Calculated properties

PBEsol predicts that Sn2GeSi [P3m1] (biaxial ε∥ = +0.75%, (11-20) plane) has a D(E) averaged from about 0.2 eV below to about 0.2 eV above EF of 0.269 states/eV per atom, a Fermi-surface average of vF of 4.649 10⁵ m/s, a strain energy of 0.837 meV/atom and a mean biaxial stress (tension positive) of 0.673 GPa. mBJ predicts that SeO2 [P42/mbc] (-3% biaxial strain in the (001) plane, other dimensions held) has a theoretical electronic band gap of 4.75 eV. r2SCAN predicts that aluminium nitride (biaxial ε∥ = -0.8%, (11-20) plane) has a mean atomic volume of 10.3 A^3/atom. Experiment gives unstrained AlN (P63mc) a volume of 10.43 Å³/atom (diffraction). HISS gives Rh3PtGa2 [P2/m] (biaxial ε∥ = +3%, (001) plane) a theoretical electronic band gap of 0.00 eV. HSE06 predicts that Ti2Pt2NiCuAl2 [P-4m2] has an elastic stiffness constant C33 of 208.3 GPa, an elastic stiffness constant C44 of 28.65 GPa, an isotropic Poisson ratio (VRH) of 0.425, an aggregate compressional wave velocity VP of 4.795 km/s, a shear sound speed (polycrystalline) of 1.736 km/s and a Debye temperature (elastic) of 243.2 K. MACE-MPA-0 (machine-learned potential) gives Y2Sc3N5 [R3m] a shear modulus (VRH average) of 33.05 GPa, an E_Hill of 91.09 GPa, an elastic stiffness constant C11 of 170.2 GPa, an elastic stiffness constant C12 of 99.61 GPa, an elastic stiffness constant C13 of 92.42 GPa and an elastic stiffness constant C33 of 214.2 GPa. r2SCAN gives ScBiO4 [Cmmm] an electron effective mass of 0.25 mₑ. HSE06+D3(BJ) predicts that HfTiSe2Te2 [P-3m1] (uniaxial ε_[11-20] = +1.5%, ε⊥ = 0) has a D(E) averaged from about 0.2 eV below to about 0.2 eV above EF of 0.284 states/eV per atom, a strain energy of 1.963 meV/atom and a σ (uniaxial, tension positive) of 1.724 GPa. PBEsol predicts that Sc4IrAu [P4/mmm] (lattice fixed to that of Ti4IrAu) has a lowest q = 0 optical phonon frequency ν_opt (minus sign if imaginary) of 81.58 cm^-1. r2SCAN+D3(BJ) gives Nb8TeSe3 [I4mm] a mean atomic volume of 19.6 A^3/atom. HSE06+D3(BJ) gives W3SnS7Se [P3m1] (remark: doubtful) a theoretical minimum direct energy gap of 1.744 eV. HSE06 gives In4BP5 [R3m] a mean atomic volume of 22.9 A^3/atom. PET-OMat-S (machine-learned potential) predicts that CdHg3ZnS5 [R3m] (remark: without LO-TO splitting) has a highest-frequency Γ mode without LO–TO splitting of 299 cm^-1. PBEsol gives Sr4SnTe5 [I4/mmm] (+1.5% uniaxial strain along [001]) a theoretical electronic band gap of 0.81 eV. PBEsol gives CdTi2C [Cm] a mean atomic volume of 14.6 A^3/atom. LDA predicts that 1T-vanadium(IV) sulfide (sheared by +3.38% between the [11-20] and [0001] axes) has a D(E) averaged from about 0.2 eV below to about 0.2 eV above EF of 0.658 states/eV per atom, a Fermi-surface average of vF of 3.541 10⁵ m/s, a maximum site-projected spin moment of 0.000 Bohr magnetons, a strain energy of 1.586 meV/atom and a stress in shear of 0.961 GPa.